Computed values

AlGa2N3 (space group Cmc21) was studied in HSE06@PBE, where its theoretical lowest direct bandgap equals 4.013 eV. Experiment gives AlGa2N3 (alloy, P63mc) a band gap of 4.09 eV (film, photoluminescence peak).

IrSbTe (space group Pmn21) was studied in LAK (remark: doubtful: the gap is so narrow that the bands may be crossed or inverted), where its theoretical lowest direct bandgap equals 1.253 eV.

Ag3SnF7 (space group R3m) was studied in LDA, where its theoretical lowest direct bandgap equals 0.581 eV.

Within LAK, vacancy-ordered double perovskite Rb2SeBr6 (space group Fm-3m) is found to have a theoretical lowest direct bandgap of 2.445 eV.

zirconium titanium selenide (ZrTi3Se12) (space group Cm) (uniaxial ε_[100] = +1%, ε⊥ = 0) was studied in HSE06+D3, where its theoretical lowest direct bandgap equals 0.875 eV, its strain energy equals 0.504 meV/atom and its uniaxial normal stress (compression negative) equals 0.936 GPa.

Within LAK, strontium copper oxide (SrCu2O4) (space group I41/a) is found to have a theoretical lowest direct bandgap of 1.079 eV.

Within LDA, GeCl3 (space group R-3) is found to have a theoretical lowest direct bandgap of 3.285 eV.

Within HSEsol, Ca3GeO5 (space group P-43m) is found to have a theoretical lowest direct bandgap of 4.032 eV.

AsF3 (space group Ama2) was studied in evGW0@PBEsol, where its theoretical lowest direct bandgap equals 9.514 eV and its median optical excitation energy equals 13.80 eV.

Te2O3F2 (space group P-1) (uniaxial strain ε = +2.4% along [100]) was studied in HSE06+D3(BJ), where its theoretical lowest direct bandgap equals 4.803 eV and its median optical excitation energy equals 8.367 eV.

C6F6 (space group P21/c) was studied in HSE06+D3, where its theoretical lowest direct bandgap equals 4.781 eV and its hole effective mass (harmonic mean over directions) equals 4.411 m_0.

rubidium lithium chromium oxide (RbLiCrO4) (space group P63) was studied in GW (G0W0 from HSE06), where its theoretical lowest direct bandgap equals 6.630 eV.

SbAlO3 (space group Cm) (on the lattice of SbGaO3) was studied in PBEsol, where its theoretical lowest direct bandgap equals 2.930 eV.

C14H14N4O6 (space group P-1) (uniaxial strain ε = -1.5% along [100]) was studied in r²SCAN+D3(BJ), where its theoretical lowest direct bandgap equals 2.244 eV.

yttrium tantalum oxide (Y3TaO7) (space group Cmcm) (sheared by +4.5% between the [001] and [100] axes) was studied in r²SCAN, where its theoretical lowest direct bandgap equals 4.083 eV.

Within DD-r²SCANH, COS (space group R3m) (at 1.5 GPa) is found to have a theoretical lowest direct bandgap of 8.089 eV.